First-principles data

Within DFT-r2SCAN, Al₅W (R32, No. 155) ((10-10) in-plane biaxial strain of -2%) is found to have a c-axis length of 12.86 Å, a crystallographic density Dx of 5.988 g/cm³, an avg. NN distance rNN of 2.672 Å, a d_min(W–first shell) of 2.675 Å, a longest W–X distance (X = first-shell neighbor) of 2.869 Å and a lattice strain perpendicular to the (10-10) planes of 1.466 %. Measurements on unstrained Al5W (δ, hexagonal MoAl5-type) find a density of 5.71 g/cm³ (X-ray).
Within OFR2, AlGa₆Mg (P4/mmm, No. 123) (remark: doubtful: it includes the strain energy of another functional's geometry) is found to have a formation energy from the elements of 0.04 eV atom⁻¹.
InSmTe₂ (R-3m, No. 166) was studied in PET-OMat-S (machine-learned potential), where its formation energy from the elements equals -1.01 eV atom⁻¹.
Al₄DyNb₂ (I4/mmm, No. 139) was studied in MACE-MPA-0 (machine-learned potential), where its elastic stiffness coefficient c44 equals 56.54 GPa, its VRH Poisson's ratio equals 0.257, its polycrystalline longitudinal sound velocity equals 5.764 km/s, its transverse wave speed cT in a polycrystalline solid equals 3.296 km/s and its θD from the mean sound velocity equals 411.3 K.
Within PBE+U, Ca3YCr4O12 (Pm) is found to have a net magnetization of 0.45 Bohr magnetons per atom.
Within DFT-PBEsol, GeN₄Y₂Zn (I-42m, No. 121) is found to have a mean atomic volume of 14.5 A^3/atom.
AlCaPt₂Si (P4/nmm, No. 129) was studied in DFT-HSE06, where its DOS near EF (about ±0.2 eV) equals 0.420 states/eV per atom.
Within DFT-r2SCAN, InSnTi (Cmcm, No. 63) (cell parameters taken from ZrInSn) is found to have a DOS near EF (about ±0.2 eV) of 0.617 states/eV per atom.
Within EAM (force field), Au₅Pt (P-62m, No. 189) is found to have an elastic stiffness coefficient c44 of 22.95 GPa, a VRH Poisson's ratio of 0.417, a polycrystalline longitudinal sound velocity of 3.241 km/s, a transverse wave speed cT in a polycrystalline solid of 1.222 km/s and a θD from the mean sound velocity of 161.7 K.
Within DFT-r2SCAN, Lu₃Sb₄Sc (Pm-3m, No. 221) (under uniaxial strain of -3% in the [111] direction) is found to have a lattice parameter a of 6.013 Å, a crystallographic density Dx of 8.079 g/cm³, an avg. NN distance rNN of 3.007 Å, a d_min(Sc–first shell) of 3.007 Å, a longest Sc–X distance (X = first-shell neighbor) of 3.007 Å and an average strain perpendicular to the loading direction of 1.015 %.
KO₄Se (P-1, No. 2) (under uniaxial strain of +2.25% in the [100] direction) was studied in DFT-r2SCAN (remark: doubtful: it relaxed to a cell whose proportions differ from the given one's by over 8%), where its conduction-band effective mass equals 1.67 m_e.
γ-CuTi-type AgTi (under uniaxial strain of -1.6% in the [110] direction) was studied in DFT-HSE06, where its mean atomic volume equals 17.2 A^3/atom. When unstrained AgTi (P4/mmm) is measured, the volume is 17.17 Å³/atom (diffraction).
Within vdW-DF, B₅Bi₂PSb₂ (I-4m2, No. 119) (remark: doubtful: the gap is so narrow that the bands may be crossed or inverted) is found to have a calculated direct band gap of 0.026 eV.
KSbSr (P6₃/mmc, No. 194) was studied in SCAN+rVV10, where its conduction-band effective mass equals 0.32 m_e.
Within DFT-PBEsol, Co₂Si₂V (I4/mmm, No. 139) (remark: without LO-TO splitting) is found to have a highest optical phonon frequency at Γ of 590 cm^-1.
Within DFT (LDA), hexagonal diamond Si (+1.5% [11-20]/[0001] shear strain) (remark: doubtful: the gap is so narrow that the bands may be inverted) is found to have a conduction-band effective mass of 0.27 m_e. In the lab, unstrained Si (phase not stated) shows an electron mass of 0.19 m_e (smallest effective mass).
Within DFT (LDA), CdMnTe2 (Cm) is found to have a net magnetization of 0.00 Bohr magnetons per atom.
Ba2ZnWO6 (R-3m) was studied in DFT-HSE06, where its formation energy from the elements equals -2.50 eV atom⁻¹.
Within CAM-B3LYP, C10H14MgN4O8 (P-1) (+1.5% biaxial strain in the (001) plane) is found to have a calculated VBM–CBM gap of 8.09 eV.
Sr2Bi2O2Se3 (C2/m) (-3% biaxial strain in the (001) plane) was studied in DFT-PBEsol, where its mean atomic volume equals 23.1 A^3/atom. In the lab, unstrained Sr2Bi2O2Se3 (P21/c) shows a volume of 24.33 Å³/atom (295 K, diffraction).
Within DFT (LDA), Ag₂Cs₂HfSe₄ (C222, No. 21) is found to have a calculated VBM–CBM gap of 1.55 eV.
Within HSE03, FeMg6Ge2 (P-62m) (-4.5% biaxial strain in the (11-20) plane) is found to have a DOS near EF (about ±0.2 eV) of 0.280 states/eV per atom, a degree of spin polarisation around EF of -18.30 % and a largest local magnetic moment (spin contribution) of 3.043 Bohr magnetons.
Hf5Pt3 (P-4m2) was studied in DFT-PBEsol, where its mean atomic volume equals 18.1 A^3/atom.
Within DFT-r2SCAN, AlRhRuTi (F-43m, No. 216) ((110) in-plane biaxial strain of +1.2%) is found to have a mean atomic volume of 14.1 A^3/atom.